DFT results

* SnSiO$_4$ (110) surface [C222$_1$], 5.1 Å film: GGA-PBEsol calculated band gap E$_g$ 2.72 eV
* Hf$_2$ZrS$_6$ [C2/m], freestanding sheet, 2 layers: LDA VBM depth below vacuum 6.50 eV
* aluminium niobate (100) surface [Cmmm], 9.5 Å film: r²SCAN WF 6.82 eV
* Ti2SnGeO8 [P-1]: MACE-MPA-0 (machine-learned potential) enthalpy of formation -2.45 eV per atom
* ZnSiCl$_6$, freestanding sheet: GGA-PBE CBM depth below vacuum 3.78 eV
* CoFe [Cmmm], (010) surface, 12.1 Å film: GGA-PBE surface energy 2.28 J/m^2
* 2H-silicon carbide (10$\bar{1}$0) surface, 5.4 Å film, hydrogen-capped: HSE06@PBE calculated E$_g$ (direct) 4.539 eV [expt.: bulk SiC (cubic, F-43m): smallest direct gap 6.0 eV (300 K)]
* MgZnO$_2$ (11$\bar{2}$0) surface [P3m1], 6.5 Å film: SevenNet-0 (machine-learned potential) surface energy 1.12 J/m^2
* CuAlTe2 [P3m1], Cl substituting for Te (next to 3 Al and 1 Cu), 5.56% Cl: GGA-PBEsol cell parameter a 4.234 Å, c lattice constant 6.946 Å, doped-site bond distance d$_{avg}$, averaged over the 4 nearest neighbours 2.889 Å, lattice volume change on a per-atom basis 0.248 %
* beta-bismuth(III) arsenate: LAK calculated E$_g$ (direct) 3.797 eV
* SnGe7Si2 [Cm], As substituting for Ge (site 4 of 7), 1 in 21: r²SCAN substitution energy E$_{sub}$ 0.67 eV
* rock salt zirconium mononitride [Fm$\bar{3}$m]: AM05 density of states N(E) averaged over approximately E$_F$ ± 0.2 eV 0.334 states/eV per atom, mean Fermi velocity ⟨v$_F$⟩ 10.18 10⁵ m/s
* Li$_2$CuW$_2$O$_8$ [P$\bar{1}$]: PBE0 (remark: doubtful) calculated largest energy gap near the Fermi level 4.069 eV
* InGaSb$_2$ [P3m1], Sn$_{\mathrm{Sb}}$ defect (next to 1 Ga and 3 In), 25% Sn: LDA (VWN) calculated energy separation between the highest filled and lowest empty states 0.000 eV
* silicon dioxide [C2]: GGA-PBE cell parameter a 7.664 Å, cell length b 12.07 Å, c lattice constant 4.963 Å
* MgZnSe$_2$ (11$\bar{2}$0) surface [P3m1], 8.2 Å film: GGA-PBEsol surface energy 0.39 J/m^2
* Ga$_3$AlN$_2$P$_2$ [P3m1], C$_{\mathrm{N}}$ defect (next to 3 Al and 1 Ga), 1 in 8: PBE+D3(BJ) (remark: doubtful) total magnetic moment per cell 0.001 Bohr magnetons, max. atomic spin moment m$_s$ 0.000 Bohr magnetons
* HfZr$_2$CN$_2$ (010) surface [Imm2], 4.6 Å film: GGA-PBE surface energy 1.59 J/m^2
* indium monosulfide [P6$_3$/mmc], freestanding sheet, 1 layer: r²SCAN+rVV10 VBM depth below vacuum 6.65 eV
* HfZrNbS$_6$ [Cm], P$_{\mathrm{S}}$ defect (next to 1 Nb and 2 Zr), 8.33% P: PBE+D3(BJ) (remark: doubtful) density of states N(E) averaged over approximately E$_F$ ± 0.4 eV 0.233 states/eV per atom
* Si5C3Ge2 [Cm]: GGA-PBE density of states N(E) averaged over approximately E$_F$ ± 0.4 eV 0.217 states/eV per atom
* Ga$_2$TeSe [R3m]: PBE+D3(BJ) calculated E$_g$ (direct) 0.365 eV [expt.: GaTe0.5Se0.5 (alloy, monoclinic, C2/m): band gap 1.8 eV (nanostructure, photoluminescence)]
* MnBi [P63/mmc], (10-10) surface, 14.9 Å film: SevenNet-0 (machine-learned potential) surface energy 0.61 J/m^2
* MoSeTe [P3m1], freestanding sheet, 2 layers: optB88-vdW calculated band gap E$_g$ 0.73 eV
* Ni$_2$GeSi (001) surface [P2$_1$/m], 11.5 Å film: GGA-PBE DOS(E$_F$) 0.426 states/eV per atom
* V$_2$CN (110) surface [P4/mmm], 8.3 Å film: GGA-PBEsol density of states N(E) averaged over approximately E$_F$ ± 0.2 eV 0.804 states/eV per atom
* γ-tellurium dioxide (010) surface, 10.2 Å film: HSE03 calculated E$_g$ (direct) 3.889 eV [expt.: bulk TeO2 (alpha-TeO2 (paratellurite), P41212): smallest direct gap 3.79 eV (powder, diffuse reflectance spectroscopy)]
* Cd2AsI [R3m], (11-20) surface, 6.7 Å film: GGA-PBE (remark: doubtful: it includes the strain energy of another functional's geometry) surface energy 0.23 J/m^2
* corundum-type indium sesquioxide (0001) surface [R$\bar{3}$c], 7.3 Å film: GGA-PBE surface energy 0.99 J/m^2
* CoNiSi$_4$ (100) surface [C2/m], 18.7 Å film: LDA calculated band gap E$_g$ 0.00 eV
* SiGe [Iba2]: GGA-PBE cell volume per atom 20.0 Å³ per atom
* chalcopyrite GaAlP$_2$, Si$_{\mathrm{Al}}$ defect, 1 in 8: r²SCAN (remark: doubtful) total magnetic moment per cell 0.478 Bohr magnetons, max. atomic spin moment m$_s$ 0.045 Bohr magnetons